{"formula": "Cs2InCrI3Cl3", "sg": "Fmm2", "xc": "PBEsol+DMFT", "theoretical energy gap [eV]": 0.94}
{"formula": "W2MoReS8", "sg": "Imm2", "case": "neutral antisite rhenium on the tungsten sublattice, 24-atom host supercell", "xc": "HISS", "remark": "doubtful: the cells may differ in a second way, such as a distortion that only some of them made, so their differences needn't come from the stated change", "DOS within ~0.4 eV of EF [states/eV per atom]": 0.225}
{"formula": "Rh6NiAl5", "sg": "Cmmm", "case": "(010)-oriented surface, 6.3-Å-thick slab", "xc": "SevenNet-l3i5 (machine-learned potential)", "surface formation energy [J m⁻²]": 1.87}
{"formula": "1T-TaTe2", "sg": "P-3m1", "case": "two-dimensional (2D) nanosheet, 1L", "xc": "rVV10", "workfunction [eV]": 4.52}
{"formula": "Cu2SnP2", "sg": "P-3m1", "case": "(11-20)-oriented surface, 5.7-Å-thick slab", "xc": "DFT (PBEsol)", "DOS within ~0.2 eV of EF [states/eV per atom]": 0.552}
{"formula": "Ta2NbWS8", "sg": "Pmm2", "xc": "r²SCAN+D3(BJ)+SOC", "DOS within ~0.4 eV of EF [states/eV per atom]": 0.486}
{"formula": "Ti5Al2CN2", "sg": "R-3m", "xc": "vdW-DF2", "DOS within ~0.4 eV of EF [states/eV per atom]": 0.466}
{"formula": "GeS", "sg": "P6_3mc", "case": "two-dimensional (2D) nanosheet, 1L", "xc": "HISS", "remark": "doubtful", "ionization potential [eV]": 7.51, "lab value": "GeS (orthorhombic (GeS-type, Pnma)): ionisation energy = 5.7 eV (photoemission)"}
{"formula": "Mg4PdBi", "sg": "C2/c", "case": "(001)-oriented surface, 5.3-Å-thick slab", "xc": "hybrid DFT (HSE06)", "remark": "doubtful", "workfunction [eV]": 3.92}
{"formula": "La4CuO7", "sg": "C2/m", "xc": "MACE-MPA-0 (machine-learned potential)", "bulk modulus K [GPa]": 116}
{"formula": "Nb2Ni3Si", "sg": "P6_3/mmc", "case": "(10-10)-oriented surface, 12.5-Å-thick slab", "xc": "DFT (PBEsol)", "workfunction [eV]": 4.25}
{"formula": "ZnIn2SnO6", "sg": "R3", "case": "Sb substituting for Sn, 1 in 7", "xc": "DFT (r2SCAN)", "remark": "doubtful", "substitution energy [eV]": 1.48}
{"formula": "Ba5Ga", "sg": "P4/mmm", "case": "(110)-oriented surface, 5.8-Å-thick slab", "xc": "DFT-LDA", "remark": "doubtful: it includes the strain energy of another functional's geometry", "surface formation energy [J m⁻²]": 0.57}
{"formula": "Sr2Pd2Zn3", "sg": "C2/m", "xc": "DFT (PBEsol)", "cell volume per atom [Å3/atom]": 21.2}
{"formula": "Pb2Sn2Se3Te", "sg": "Pmmm", "xc": "DFT (r2SCAN)", "length of lattice vector a [Å]": 4.373, "unit-cell parameter b [Å]": 6.221, "c lattice constant [Å]": 8.740}
{"formula": "AlGaSiO5", "sg": "Cmc2_1", "xc": "rev-vdW-DF2", "electron band mass [m₀]": 0.41}
{"formula": "Ag4SnSe5", "case": "(001) film, about 8 Å thick, with Pb for the outermost Sn", "xc": "DFT (PBEsol)", "theoretical energy gap [eV]": 0.00}
{"formula": "NiAuIn4", "sg": "P4/mmm", "case": "(101)-oriented surface, 7.3-Å-thick slab", "xc": "r²SCAN+rVV10", "theoretical energy gap [eV]": 0.00}
{"formula": "AuNi5Te8", "sg": "I-4m2", "case": "neutral vacant tellurium site (next to 1 Au and 3 Ni), vs. pure elements, 28 atoms/cell", "xc": "optB88-vdW", "remark": "doubtful: it includes the strain energy of another functional's geometry", "defect formation enthalpy ΔHf [eV]": 1.16}
{"formula": "TiCoGe", "case": "slab model of the (10-10) surface, slab thickness of about 10 Å, indexed in the ordered cell, Co atoms nearest the surface replaced with Pd", "xc": "DFT (r2SCAN)", "workfunction [eV]": 4.77}
{"formula": "Hf3Sn2S2Se8", "sg": "P-3m1", "case": "neutral vacant selenium site (site 3 of 4), vs. pure elements, 45 atoms/cell", "xc": "PET-OMat-S+D3(BJ) (machine-learned potential)", "defect formation enthalpy ΔHf [eV]": 3.31}
{"formula": "Cu2GeS3", "sg": "Fdd2", "case": "(010)-oriented surface, 11.2-Å-thick slab", "xc": "HSE12s", "ionization potential [eV]": 5.92}
{"formula": "Ti2Rh3Cu", "sg": "P-3m1", "case": "(10-10)-oriented surface, 11.1-Å-thick slab", "xc": "DFT (r2SCAN)", "DOS within ~0.2 eV of EF [states/eV per atom]": 0.590}
{"formula": "RbHS", "sg": "Cmcm", "case": "neutral native sulfur interstitial, 24-atom host supercell", "xc": "optB88-vdW", "theoretical maximum bandgap in the neighbourhood of the Fermi energy [eV]": 2.728, "theoretical HOMO-LUMO gap [eV]": 2.728}